With self-consistent phonons (a learned potential corrected by r2SCAN+rVV10, on DFT's structure as the potential relaxed it when warm), we obtain for ordered Mg0.5Cd0.5I2 (I-4) (temperature: 300) a SCPH lowest static phonon frequency of the superlattice at 300 K with an interatomic potential corrected to the r2SCAN level of 16 cm-1, a static ω of the softest cell-doubling phonon (T = 300 K, SCPH, r²SCAN-corrected ML potential) of 22 cm-1, a static frequency of the lowest Γ-point optical phonon at 300 K from SCPH with an r2SCAN-corrected potential of 38 cm-1, a static frequency of the lowest zone-center optical phonon, if polar, at 300 K (SCPH, r2SCAN-corrected potential) of 38 cm-1, a degree of anharmonicity at 300 K (SCPH, machine-learned potential corrected to r2SCAN+rVV10) of 0.30 and a vibrational free energy at 300 K from SCPH with an r2SCAN-corrected potential of -76.4 meV per atom. Experimentally, La3Si6N11 (P4bm) has a volume of 12.59 Å³/atom (293 K, diffraction). With self-consistent phonons (a learned potential corrected by r2SCAN, on DFT's structure as the potential relaxed it when warm), we obtain for La3Si6N11 (P4bm) (temperature: 300) a SCPH lowest static phonon frequency of the superlattice at 300 K with an interatomic potential corrected to the r2SCAN level of 67 cm-1, a static ω of the softest cell-doubling phonon (T = 300 K, SCPH, r²SCAN-corrected ML potential) of 67 cm-1, a static frequency of the lowest Γ-point optical phonon at 300 K from SCPH with an r2SCAN-corrected potential of 75 cm-1, a static frequency of the lowest zone-center optical phonon, if polar, at 300 K (SCPH, r2SCAN-corrected potential) of 75 cm-1, a σ^A (300 K, SCPH, r²SCAN-corrected MLIP, incl. zero-point motion) of 0.18 and a SCPH atomic volume at 300 K using an r2SCAN-corrected potential of 12.70 Å³ per atom. Calculations on CoAsTe (P213) (temperature: 300) with self-consistent phonons (a learned potential corrected by r2SCAN+rVV10, on DFT's structure as the potential relaxed it when warm) yield a SCPH lowest static phonon frequency of the superlattice at 300 K with an interatomic potential corrected to the r2SCAN level of 77 cm-1, a static ω of the softest cell-doubling phonon (T = 300 K, SCPH, r²SCAN-corrected ML potential) of 79 cm-1, a static frequency of the lowest Γ-point optical phonon at 300 K from SCPH with an r2SCAN-corrected potential of 113 cm-1, a σ^A (300 K, SCPH, r²SCAN-corrected MLIP, incl. zero-point motion) of 0.15, a SCPH atomic volume at 300 K using an r2SCAN-corrected potential of 17.85 Å³ per atom and a vibrational free energy at 300 K from SCPH with an r2SCAN-corrected potential of -6.3 meV per atom.